We ran HSE06 on Zr₃Pt₄As₄ (space group I4̄2m) (with the lattice vectors of Zr₃Pt₄Sb₄) and found that its computed band gap is 0.7 eV. We ran rev-vdW-DF2 on InAl₃S₄ (space group P6₃mc) (+3% biaxial strain parallel to (0001)) (remark: doubtful: two programs disagree under rev-vdW-DF2) and found that its energy relative to the unstrained cell is 14.49 meV/atom. We ran PBEsol on Pd₄Co₅Ni (space group P6̄m2) and found that its density of states within about 0.2 eV of the Fermi level is 1.040 states/eV per atom, its spin polarisation near the Fermi level is -65.10 % and its largest spin moment on one atom is 1.848 μB. When BaSr₃O₈ (space group Pmm2) (applied [001]–[100] shear of +2.25%) is calculated with DD-r2SCANH, the computed smallest direct gap is 6.478 eV and the median energy of the optical transitions is 13.61 eV. We ran SevenNet-0 (machine-learned potential) on LaCuO₂ (space group P6₃/mmc) (remark: without LO-TO splitting) and found that its highest zone-center phonon frequency is 737 cm-1. As measured, LaCuO2 (3-layer polytype, R-3m) has a highest zone-centre phonon of 652 cm⁻¹ (powder, Raman). We ran r²SCAN on HfZrS₃ (space group C2/m) (under uniaxial strain of +1.6% in the [100] direction) and found that its density of states within about 0.2 eV of the Fermi level is 0.451 states/eV per atom, its energy relative to the unstrained cell is 1.921 meV/atom and its uniaxial stress, positive in tension is 1.921 GPa. We ran PBEsol on CrGeAl2 (space group I4/mmm) and found that its lattice constant a is 3.750 Å, its lattice constant c is 8.120 Å, its density is 5.194 g/cm³, its mean distance to the nearest neighbour is 2.652 Å, its shortest distance from Al to its first shell of neighbours is 2.652 Å and its longest distance from Al to its first shell of neighbours is 2.763 Å. When Ti₄GaSn (space group P6̄m2) is calculated with sX-LDA, the computed band gap is 0.0 eV. When Zr₂SnSe₆ (space group P3̄1m) is calculated with optB88-vdW, the volume is 26 Å³/atom. When CoPtRu2Al4 (space group P4mm) is calculated with PBEsol, the bulk modulus is 207 GPa. When VSn₂S₆ (space group C2/m) is calculated with MS-PBEl (remark: doubtful: it includes the strain energy of another functional's geometry), the formation energy is -0.4 eV/atom. We ran DD-r2SCANH on Sr₂ScAuO₆ (space group Fm3̄m) and found that its computed smallest direct gap is 3.377 eV. We ran PET-OMAD-S+D3(BJ) (machine-learned potential) on SbAsTe₃ (space group C2/m) and found that its shear modulus (Hill average) is 20.87 GPa, its Young's modulus (Hill average) is 55.08 GPa and its Poisson's ratio (Hill average) is 0.320. When MgHgS₂ (space group P3m1) is calculated with LDA, the lowest optical phonon at the zone centre (negative if imaginary) is 38.88 cm⁻¹. We ran optPBE-vdW on In3Ag2Co2Sb3 (space group P3m1) and found that its volume is 22 Å³/atom. When P₂TeS₈ (space group C2/m) is calculated with rVV10 (remark: doubtful: it relaxed to a cell whose proportions differ from the given one's by over 8%), the computed smallest direct gap is 0.680 eV. We ran rVV10 on Pb₅Se₄Te (space group I4/m) and found that its formation energy is -0.5 eV/atom. When normal spinel MgAl₂O₄ (-0.5% biaxial strain parallel to (110)) is calculated with r²SCAN, the computed smallest direct gap is 6.272 eV. When BeMg₄Te₅ (space group I4̄) is calculated with r²SCAN, the lowest optical phonon at the zone centre (negative if imaginary) is 65.87 cm⁻¹. When CaSeO₃ (space group P2₁/c) (+1.5% biaxial strain parallel to (010)) is calculated with HSE06+BSE, the binding energy of the lowest direct exciton is 1.243 eV, the energy of the lowest bright exciton is 4.688 eV and the refractive index at 589 nm with excitons is 1.955. When MgVO₃ (space group Cmcm) is calculated with HSE06 (remark: doubtful), the hole mass (harmonic mean over directions) is 5.862 m_e. When YZn₂Tl (space group Cmcm) is calculated with TM, the density of states within about 0.2 eV of the Fermi level is 0.366 states/eV per atom. When BaSrScFeO₆ (space group F4̄3m) is calculated with r²SCAN, the net magnetic moment is 0.3 μB/atom. When ZrAu₂Al (space group P6₃/mmc) (-1.6% biaxial strain parallel to (0001)) is calculated with PBEsol, the volume is 18 Å³/atom.